Computed values

Compound  Symmetry  Case  Method  Result  experiment
beryllium arsenide (Be3As2)  I-42d, tetragonal  -  r2SCAN+rVV10  shear modulus 65 GPa; Young's modulus 155 GPa  -
Hf5B2  Cmc21  -  r²SCAN  formation energy -0.45 eV/atom  -
CoThCl6  P21/c  -  r2SCAN+U+rVV10  magnetic moment 0.00 μB/atom  -
Cu3ZnBeO5  P4_2mc, tetragonal  -  r2SCAN+U  density 5.66 g/cm³; energy above competing phases 49 meV/atom  -
(11-20)-oriented Zn2SnSbAsTe surface  P3m1, trigonal  -  r2SCAN+rVV10  surface energy 0.54 J/m2  -
InMoO3  Pnma, orthorhombic  start: HSE06  spin-polarised G₀W₀@HSE06  margin from the conduction edge up to the lowest empty d level by G0W0 from HSE06 2.13 eV  -
CuTiTaO5  P2_1, monoclinic  ion: Cu, by: vacancy, directions: 1  r2SCAN (on a learned potential's structures, which DFT didn't relax again where its forces were small, with any size correction from that potential's own relaxations)  migration barrier for Cu by vacancies along the easiest path 0.51 eV  -
Mn4Pd2Cu2N  I4/mmm, tetragonal  -  r²SCAN  formation energy -0.38 eV/atom  -
Ga2ZrO5  P4/mmm, tetragonal  -  r²SCAN  calculated least direct gap 2.54 eV  -
ScNbVMn3  P63mc  -  r²SCAN  volume 15.2 Å³/atom  -
AgCu2SbO4  Immm, orthorhombic  -  r2SCAN+rVV10  formation energy -0.70 eV/atom  -
Cu5(BO3)Se  P21/c  -  r2SCAN+rVV10  magnetic moment 0.00 μB/atom  -
Ge2MoO7  P2_1/m, monoclinic  -  r2SCAN+rVV10  calculated band gap 3.20 eV  -
VFeRhGa  F-43m, cubic  -  revTPSS  formation energy -0.42 eV/atom  -
WOs  Pm-3m, cubic  -  r²SCAN  volume 15.2 Å³/atom  -
Pb2S  P4/nmm, tetragonal  -  r2SCAN+rVV10  volume 27.8 Å³/atom  -
Y2Mn2O5  Cm, monoclinic  -  r2SCAN+U  calculated least direct gap 2.37 eV  -
bismuth oxide (Bi2O3)  P4_2/m, tetragonal  -  r²SCAN  volume 17.8 Å³/atom  Bi2O3 (P-421c): volume 16.91 Å³/atom (diffraction)
CuHfTaTe5  P21/m  -  r2SCAN+rVV10  volume 26.2 Å³/atom  -
TbMnMo5S8  P1  -  r²SCAN  formation energy -1.03 eV/atom  -
magnesium cyanamide (MgCN2)  Pnnm, orthorhombic  -  HSE  calculated least direct gap 6.47 eV  -
Ti2RuO6  P2_1/c, monoclinic  -  r2SCAN+U  calculated least direct gap 1.71 eV  -
LaTeSO6  C2/m, monoclinic  -  r2SCAN+rVV10  formation energy -2.08 eV/atom  -
FePSe  P21/c  -  r²SCAN  magnetic moment 0.00 μB/atom  -